Task: estimate the r²SCAN result for Ca19In8N7 (space group Fm-3m) (remark: the magnetic order is undecided).
Answer: maximum magnetic moment on an individual atom 0.01 Bohr magnetons, μ_0M_s 0.01 T and abs((N_↑ − N_↓)/(N_↑ + N_↓)) at EF 15 %

Task: estimate the r²SCAN result for hexagonal MnPtGa (space group P63/mmc).
Answer: maximum magnetic moment on an individual atom 4.03 Bohr magnetons, μ_0M_s 1.05 T and abs((N_↑ − N_↓)/(N_↑ + N_↓)) at EF 2 %
In the lab, it shows a net moment of 1.1 μB/atom (saturated by a field of about 0.5 T along c, from 2 to 50 K, by magnetometry, on a single crystal).

Task: estimate the r²SCAN result for FeMn3 (space group No. 1) (remark: the magnetic order is undecided).
Answer: maximum magnetic moment on an individual atom 3.74 Bohr magnetons, μ_0M_s 0.15 T, abs((N_↑ − N_↓)/(N_↑ + N_↓)) at EF 4 % and E(lowest non-FM order) − E(FM) -174 meV per magnetic atom

Q: What does r²SCAN give for Al3Mn (space group No. 2)?
A: The maximum magnetic moment on an individual atom is 2.70 Bohr magnetons, the μ_0M_s is 0.00 T, the abs((N_↑ − N_↓)/(N_↑ + N_↓)) at EF is 0.00 % and the E(lowest non-FM order) − E(FM) is -60 meV per magnetic atom.

Task: estimate the r²SCAN result for Cs2AgF4 (space group Cmce) (remark: the magnetic order is undecided).
Answer: maximum magnetic moment on an individual atom 0.56 Bohr magnetons, μ_0M_s 0.08 T and E(lowest non-FM order) − E(FM) 0.0 meV per magnetic atom
In the lab, Cs2AgF4 (Cmce) shows a saturation moment per atom of 0.1143 μB (K2NiF4-type layered perovskite, powder, 5 K, field-magnetization scan).

Q: What does r²SCAN give for LaFeB (space group P4/nmm)?
A: The maximum magnetic moment on an individual atom is 1.84 Bohr magnetons, the μ_0M_s is 0.00 T, the abs((N_↑ − N_↓)/(N_↑ + N_↓)) at EF is 0.00 % and the E(lowest non-FM order) − E(FM) is -16 meV per magnetic atom.

Task: estimate the r²SCAN result for O3ScV (space group No. 73) (remark: the magnetic order is undecided).
Answer: maximum magnetic moment on an individual atom 1.55 Bohr magnetons, μ_0M_s 0.42 T and E(lowest non-FM order) − E(FM) -2 meV per magnetic atom

Q: What does r²SCAN give for OSi2Sr6 (space group No. 14)?
A: The maximum magnetic moment on an individual atom is 0.03 Bohr magnetons and the μ_0M_s is 0.00 T.

Task: estimate the r²SCAN result for Sr3Co2O6 (space group R-3c) (remark: the magnetic order is undecided).
Answer: maximum magnetic moment on an individual atom 2.85 Bohr magnetons, μ_0M_s 0.00 T and E(lowest non-FM order) − E(FM) 0.0 meV per magnetic atom
As measured, Sr3Co2O6 (R-3c) has a saturation moment per atom of 0.4091 μB (powder, in a saturating field, SQUID magnetometry).

Task: estimate the r²SCAN result for CALGO (CaGdAlO4) (space group No. 107).
Answer: maximum magnetic moment on an individual atom 6.85 Bohr magnetons, μ_0M_s 0.00 T and E(lowest non-FM order) − E(FM) -1 meV per magnetic atom

Q: What does r²SCAN give for FeMnPd6 (space group No. 123)?
A: The maximum magnetic moment on an individual atom is 4.15 Bohr magnetons, the μ_0M_s is 0.93 T, the abs((N_↑ − N_↓)/(N_↑ + N_↓)) at EF is 45 % and the E(lowest non-FM order) − E(FM) is 66 meV per magnetic atom.

Task: estimate the r²SCAN result for SnV5 (space group No. 65).
Answer: maximum magnetic moment on an individual atom 1.00 Bohr magnetons, μ_0M_s 0.00 T and abs((N_↑ − N_↓)/(N_↑ + N_↓)) at EF 0.00 %